{"formula": "orthorhombic perovskite strontium zirconium oxide", "sg": "Pnma", "case": "+1% isotropic strain within the (001) plane", "xc": "rigid-ion Morse (force field)", "atomic volume [Å³ per atom]": 14, "experimental value": "unstrained SrZrO3 (Pnma): volume = 13.79 Å³/atom (diffraction)"}
{"formula": "intermetallic VMnRu2", "sg": "P4/mmm", "xc": "HSE06 hybrid DFT", "ΔH_f [eV atom⁻¹]": -0.3}
{"formula": "MoSn2", "sg": "I4/mcm", "xc": "DFT (PBEsol)", "stiffness matrix element C33 [GPa]": 261.0, "stiffness matrix element C44 [GPa]": 79.49, "Poisson's ratio (Voigt–Reuss–Hill average)": 0.237, "speed of sound (longitudinal, polycrystalline) [km/s]": 5.163, "transverse sound velocity v_t of the polycrystalline aggregate [km/s]": 3.032, "θ_D from elastic constants [K]": 366.6}
{"formula": "GaSbSe4", "sg": "P-42c", "xc": "optB88-vdW", "remark": "without LO-TO splitting", "highest phonon wavenumber at q = 0 (without LO–TO splitting) [cm-1]": 272}
{"formula": "Bi2Te3-type diindium tritelluride", "xc": "r2SCAN+rVV10", "lowest optical phonon frequency at Γ (imaginary shown as negative) [cm-1]": -37.83}
{"formula": "Nb3C2 (niobium carbide)", "sg": "P4/mbm", "xc": "HSE06 hybrid DFT", "ΔH_f [eV atom⁻¹]": -0.3}
{"formula": "intermetallic Ta2WRu", "sg": "Fm-3m", "xc": "M06-SX", "atomic volume [Å³ per atom]": 16}
{"formula": "Sc2ZrAgCu2Al3", "sg": "Amm2", "xc": "HSE06 hybrid DFT", "ΔH_f [eV atom⁻¹]": -0.4}